With DFT (r2SCAN), we obtain for As3 Fe4 Ge1 (R3, No. 146) (remark: the magnetic order is undecided) a largest atom-resolved magnetic moment of 2.84 μ_B, a magnetic polarization J of 1.06 T, an unsigned degree of spin polarisation at E<sub>F</sub> of 19 % and an energy of the lowest non-ferromagnetic order relative to the ferromagnetic state of -50 meV per magnetic atom.
With DFT-PBEsol, we obtain for the (30-31) facet of Ga2 In1 Ni3 (P6/mmm, No. 191) (non-spin-polarized) a specific surface energy of 1.65 J m⁻².
Calculations on Al1 Mo1 Zr1 (Imma, No. 74) with DFT (r2SCAN) yield a root-mean-square band velocity at E<sub>F</sub> of 3.85 10⁵ m/s, a plasma energy along the a direction of 4.02 eV, an ω<sub>p</sub>,b of 4.38 eV and a c-axis plasma energy ħω_p of 4.29 eV.
With DFT (r2SCAN), we obtain for the (20-21) facet of NiAs-type MnSb (P6<sub>3</sub>/mmc, No. 194) a WF of 4.36 eV.
With HSEsol, we obtain for Mg1 Sb2 Sr2 (Cmc2<sub>1</sub>, No. 36) an average volume per atom of 33.1 Å^3/atom.
When GeSe2 (P21/c) is measured, the band gap is 2.5 eV (crystalline). When GeSe2 (amorphous) is measured, the optical gap is 2.24 eV (298 K, approximate) and the density is 4.16 g/cm³ (293 K). Calculations on GeSe2 (P-3m1) with HSE06+D3 yield a theoretical min. direct gap of 1.17 eV, a theoretical energy gap including spin-orbit interaction of 0.29 eV, a mass density of 5.93 g cm⁻³ and a formation energy with respect to competing phases of 106 meV atom⁻¹.
With hybrid DFT (HSE06), we obtain for Ca1 Si1 Sr1 (P-62m, No. 189) a theoretical min. direct gap of 0.24 eV.
Measurements on As4 Sr3 (Fdd2) find a volume of 28.30 Å³/atom (diffraction). Calculations on As4 Sr3 (Fdd2, No. 43) with DFT (r2SCAN) yield an average volume per atom of 28.8 Å^3/atom.
As measured, CaSnO3 (Pnma) has a thermal conductivity of 0.03 W/(cm K), or 3 W/(m K) (337.4 K, specimen density 5.08 g/cm3, 0.57% water absorption, second run). Calculations on CaSnO3 (R-3) (temperature: 300) with DFT (r2SCAN) yield a LTC in the direction of easiest heat flow at 300 K from the phonon Boltzmann equation at the r2SCAN level of 13.82 W/(m·K), a r2SCAN-BTE orientationally averaged lattice thermal conductivity at 300 K in the isotopically pure limit of 12.57 W/(m·K), a proportion of heat-carrying phonon scattering due to four-phonon interactions in an r2SCAN BTE calculation at 300 K of 3.2 %, a phonon mean free path at 50% cumulative lattice thermal conductivity at 300 K (BTE, r2SCAN) of 73.9 nm, an aa component of the lattice thermal conductivity tensor at 300 K (BTE with r2SCAN force constants) of 13.82 W/(m·K) and a lattice thermal conductivity along the b axis at 300 K (BTE, r2SCAN) of 13.82 W/(m·K).
Calculations on B1 C1 Ti2 (Cmcm, No. 63) with DFT (r2SCAN) yield a mass density of 4.65 g cm⁻³, a formation energy with respect to competing phases of 34 meV atom⁻¹ and a DOS at the Fermi level of 0.36 per eV per atom.
With rev-vdW-DF2, we obtain for Nb5 S2 (I4/mmm, No. 139) a mass density of 7.38 g cm⁻³, a formation energy with respect to competing phases of 45 meV atom⁻¹ and a DOS at the Fermi level of 0.76 per eV per atom.
Calculations on Hf2 Te1 (C2/m, No. 12) with DFT (r2SCAN) yield an average volume per atom of 24.1 Å^3/atom.
With strained cells' stresses (r2SCAN+rVV10), we obtain for K3SiTe3 (C2/m) a longitudinal modulus used as AMSET input of 32 GPa.
With r2SCAN+rVV10, we obtain for Br1 Nd1 Pd1 (P-3m1, No. 164) (remark: 4f moments left out) a net magnetization of 0.00 μ_B/atom.
In the lab, BaAl2O4 (P63) shows an optical gap of 6.5 eV (roughly, at 10 K, by ultraviolet excitation spectroscopy, on a powder). With r2SCANh, we obtain for hexagonal BaAl<sub>2</sub>O<sub>4</sub> (P6<sub>3</sub>, No. 173) a theoretical E<sub>gap</sub> of 5.60 eV.
Calculations on CdHfN2 (P3m1) with DFT (r2SCAN) yield an aa component of the lattice thermal conductivity tensor at 300 K (BTE with r2SCAN force constants) of 8.39 W/(m·K), a lattice thermal conductivity along the b axis at 300 K (BTE, r2SCAN) of 8.39 W/(m·K), a κ<sub>ph</sub> ∥ c (300 K, BTE, r2SCAN) of 5.70 W/(m·K), a phonon mean free path at 50% cumulative lattice thermal conductivity at 300 K (BTE, r2SCAN) of 24.5 nm, a r2SCAN-BTE orientationally averaged lattice thermal conductivity at 300 K in the isotopically pure limit of 7.56 W/(m·K) and a proportion of heat-carrying phonon scattering due to four-phonon interactions in an r2SCAN BTE calculation at 300 K of 9.1 %.
With DFT (r2SCAN), we obtain for In3 S6 Y1 (P2<sub>1</sub>/m, No. 11) an ε<sub>∞</sub> (r2SCAN) of 7.60.
With DFT (r2SCAN), we obtain for InIrO4 (P2/c) a DOS at the Fermi level of 0.369 per eV per atom.
With r2SCAN, harmonic, we obtain for Hf3 N4 Sc1 (Cmmm, No. 65) (element: Sc) a lowest zone-centre optical mode frequency calculated with r2SCAN (negative if imaginary) of 120 cm^-1, a r2SCAN wavenumber of the highest optical mode at Γ excluding the non-analytical term of 540 cm^-1, a minimum r2SCAN phonon frequency at cell-doubling zone-boundary points (negative if imaginary) of 96 cm^-1, a softest unstable phonon frequency calculated with the r2SCAN functional (negative, or 0 if there is none) of 0 cm^-1, an ω<sub>max</sub> (r2SCAN) of 540 cm^-1 and a r2SCAN phonon frequency averaged over all modes of 336 cm^-1.
Calculations on Zr6N (R-3) with DFT (r2SCAN) yield a heat of formation of -0.59 eV per atom.
With r2SCAN+U, we obtain for Cr3 Mn1 O16 V4 (P2/m, No. 10) a net magnetization of 0.04 μ_B/atom.
With DFT (r2SCAN), we obtain for Sr2CuCoN2 (P42/mnm) a shear modulus μ of 46 GPa and a modulus of elasticity in tension of 118 GPa.
With DD-RSH-CAM with spin-orbit coupling, we obtain for Ge1 O6 Sr1 Te1 (P312, No. 149) a theoretical DD-RSH-CAM minimum direct gap minus fundamental gap of 0.18 eV.
Calculations on Cu4 Mn1 Te4 (I-42m, No. 121) with DFT (r2SCAN) yield a transparency bandwidth above the lowest plasmon energy of 0.00 eV, a spectral width of the hyperbolic region of 0.00 eV, a C*<sub>ab</sub> of 3, a CIE L* of 58, an a* (redness/greenness) of -2 and a color coordinate b* of -2.
With r2SCAN+DMFT at 600 K with a fixed double counting, we obtain for Fe2 Gd1 Si2 (I4/mmm, No. 139) a sensitivity of the electrical resistivity to a factor-of-ten decrease in the assumed scattering rate of 29 % and an electronic contribution to the thermal conductivity of the paramagnetic phase at 600 K (DMFT) of 13.2 W/(m·K).
With DFT (r2SCAN), we obtain for Mn1 O6 Si2 Zn1 (C2/c, No. 15) a bulk elastic modulus of 97 GPa.
Calculations on Ba3 O9 W2 (R-3c, No. 167) (temperature: 900, bands: hse06, carriers: electrons, doping: 19) with AMSET without the carriers' screening of phonons (r2SCAN's bands fitted to HSE06's, without spin-orbit coupling) yield a S (AMSET, n<sub>e</sub> = 10¹⁹ cm⁻³, T = 900 K) of -595 uV/K, a maximum n-type power factor at 900 K (AMSET) of 0.7 μW/(cm K²), a peak n-type thermoelectric power factor S²σ at 900 K along the most favorable axis, from AMSET of 0.9 μW/(cm K²), a ratio of the maximum n-type power factor along the best axis to the worst-axis power factor at the same carrier concentration (AMSET, 900 K) of 1.3 and a maximum figure of merit zT under electron doping at 900 K using an assumed lattice thermal conductivity of 0.06.
With r2SCAN+rVV10, we obtain for beta-GaSe (P63/mmc) a net magnetization of 0.00 μ_B/atom.
With DFT (r2SCAN), we obtain for the (110) surface of MgGa2GeN4 (Pmn21) an ionization potential (IP) of 5.33 eV.
Calculations on CrVMoO7 (P-1) with Boltzmann equation in r2SCAN+U (remark: without scattering by spins) yield a ratio of maximum to minimum directional lattice thermal conductivity at 300 K from the Boltzmann transport equation with r2SCAN+U of 1.46, a lattice thermal conductivity along the least conductive direction at 300 K (BTE, r2SCAN+U) of 2.13 W/(m·K), a directionally averaged κ<sub>L</sub> at 300 K (BTE, r2SCAN+U) of 2.50 W/(m·K) and an average κ<sub>lat</sub> (r2SCAN+U, 300 K, grain size 50 nm) of 2.0 W/(m·K).
Calculations on CoPdSb2 (P-3m1) with r2SCAN+rVV10 yield a shear modulus μ of 54 GPa and a modulus of elasticity in tension of 141 GPa.
With r2SCAN+rVV10, we obtain for Bi1 Hg1 Na3 (P2<sub>1</sub>/m, No. 11) an average volume per atom of 26.9 Å^3/atom.